Task: estimate the a fit to the RPA's screening (on r2SCAN's bands) result for Be₂Cu₃B₃Te₈ (Pc, #7).
Answer: inverse range of the screening 1.24 Å⁻¹

Q: What does r2SCAN+U give for Mo₂CrNaO₈ (C2/c, #15)?
A: The shear modulus is 23 GPa and the Young's modulus is 57 GPa.

Task: estimate the DFT-HSE06 result for CdAg₂GeSe₄ (I4̄, #82).
Answer: theoretical band gap 1.16 eV

Task: estimate the DFT-r2SCAN result for ThYLa₂N₄ (Imma, #74).
Answer: magnetic moment 0.00 μB per atom

Q: What does r2SCAN+rVV10 give for V₂F₉ (P2₁/c, #14)?
A: The volume is 12.6 Å³ per atom.

Q: What does DFT-r2SCAN give for a neutral O-site vacancy in rutile TiO₂?
A: The change of the net moment by a vacancy is 1.28 μB.

Task: estimate the DFT-HSE06 result for HfCuKSe₃ (P2₁/m, #11).
Answer: theoretical least direct gap 1.23 eV, theoretical band gap with spin-orbit coupling 1.18 eV, density 5.66 g/cm³ and energy above competing phases -28 meV/atom
In the lab, HfCuKSe3 (P21/m) shows a band gap of 1.3 eV (powder, diffuse reflectance).

Task: estimate the DFT-HSE06 result for AlRhBr2Cl4 (P-1).
Answer: theoretical least direct gap 2.72 eV and theoretical band gap with spin-orbit coupling 2.47 eV

Task: estimate the r2SCAN+rVV10 result for Hg₁₀GdLiSe₄S₈ (Pc, #7).
Answer: density 7.15 g/cm³, energy above competing phases 90 meV/atom and cohesive energy 2.49 eV/atom

Q: What does r2SCAN+U+rVV10 give for Mn₂GeSi₄O₁₂ (P1̄, #2)?
A: The density is 3.54 g/cm³.

Q: What does DFT-r2SCAN give for La₄K₂O₄Te₃ (I4/mmm, #139)?
A: The formation energy is -2.76 eV per atom.

Q: What does DFT-r2SCAN give for Sc2Ta4Al7 (R-3m)?
A: The volume is 17.0 Å³ per atom.

Q: What does the study of adsorption in HSE06 (starting from r2SCAN's structures) give for a (0 1 0)-oriented AlSbO₄ surface (P2₁/c, #14) (slab: large)?
A: The adsorption energy of OH by HSE06 is 1.50 eV.

Q: What does derived from HSE06, and from the study of a defect (r2SCAN+rVV10, against HSE06's band edges) give for Ge substituting for As in InAs₃O₆ (P1̄, #2)?
A: The distance of the dopant's acceptor level from the nearer band edge is 2.05 eV.

Task: estimate the DFT-PBEsol result for Ti₃KN₄ (R3̄m, #166).
Answer: density 4.55 g/cm³, energy above competing phases 24 meV/atom and states at Fermi level 0.30 per eV per atom

Task: estimate the DFT-r2SCAN result for a (1 1 0)-oriented Cr₂Ta₅C₅ surface (I4/mmm, #139).
Answer: work function 3.94 eV

Q: What does DFT-r2SCAN give for Ta₃C₂ (P3̄m1, #164)?
A: The elongation of the equilibrium shape is 1, the flatness of the equilibrium shape is 1.05, the mean surface energy of the equilibrium shape is 2.36 J/m², the formation energy of a 5 nm particle is -0.420 eV per atom and the sphericity of the equilibrium shape is 0.85.

Q: What does DFT-r2SCAN give for Bi2P3N7 (P-421m)?
A: The bulk modulus is 139 GPa.

Task: estimate the r2SCAN+U result for MoWO₆ (Pnma, #62).
Answer: density 5.53 g/cm³ and energy above competing phases 33 meV/atom

Task: estimate the r2SCAN+rVV10 result for a (1 1 1)-oriented Ir₄Si₃As₂Te₃ surface (C2, #5) (remark: may be polar).
Answer: surface energy 1.43 J/m²

Task: estimate the DFT-r2SCAN result for Zr11TiSn6 (P-31m).
Answer: formation energy -0.51 eV per atom

Q: What does DFT-r2SCAN give for a (011̄1)-oriented Sn₄Pt₃Pd surface (P3̄m1, #164)?
A: The surface energy is 1.18 J/m².

Q: What does DFT-r2SCAN give for Fe5Ge2B (I4/mcm) (remark: the magnetic order is undecided)?
A: The magnetic moment is 1.39 μB per atom.

Q: What does DFT-r2SCAN give for Ce4IrO9 (Fmmm)?
A: The density is 7.97 g/cm³, the cohesive energy is 6.67 eV/atom and the states at Fermi level is 0.189 per eV per atom.

Q: What does r2SCANh give for Ta₁₆AuZn₇O₄₈ (C2/m, #12) (remark: the magnetic order is undecided)?
A: The magnetic moment is 0.01 μB per atom.

Q: What does DFT-HSE06 give for MgS (P6₃/mmc, #194)?
A: The theoretical least direct gap is 4.00 eV.

Q: What does DFT-r2SCAN give for Li4TaNb3O12 (R3)?
A: The magnetic moment is 0.00 μB per atom.

Task: estimate the DFT-r2SCAN result for the (010) surface of ScHfCo6B4 (Pmmm).
Answer: surface energy 2.41 J/m²

Task: estimate the DFT-r2SCAN result for CeSiO4 (I41/amd).
Answer: density 5.06 g/cm³ and cohesive energy 6.68 eV/atom

Q: What does DFT-r2SCAN give for Nb₆Zr₇N₁₅ (C2/m, #12)?
A: The density is 6.92 g/cm³, the energy above competing phases is 138 meV/atom, the cohesive energy is 6.85 eV/atom and the states at Fermi level is 0.27 per eV per atom.

Q: What does DFT-r2SCAN give for a C interstitial in Ni₄SmSi (Cmmm, #65) (remark: 4f moments left out)?
A: The binding energy of one added C atom is -1.38 eV, the volume that one added C atom takes up is 12.2 Å³ and the change of the cell's net moment with one C atom added is 0.00 μB.

Task: estimate the DFT-r2SCAN result for Ca3TeO6 (R-3).
Answer: magnetic moment 0.00 μB per atom